Simulation summary

| formula | space group | case | measured | theory | result |
|---|---|---|---|---|---|
| NaNbSe2 | P63/mmc | (0001)-plane biaxial strain: +1.2% | - | DFT (PBEsol) | electron band mass 0.54 m₀ |
| Ba2BiSbO6 | P4/mmm | - | Ba2BiSbO6 (R-3): volume 15.66 Å³/atom (diffraction) | PET-OMAD-S (machine-learned potential) | V/N 15.8 A^3/atom |
| Au2InPbSn2 | R3m | - | - | MACE-MPA-0 (machine-learned potential) | elastic stiffness constant C44 17.06 GPa |
| MnTe2Zn | Pmmm | (010)-plane biaxial strain: +1.5% | - | revTPSS | net spin moment 0.00 μB per atom |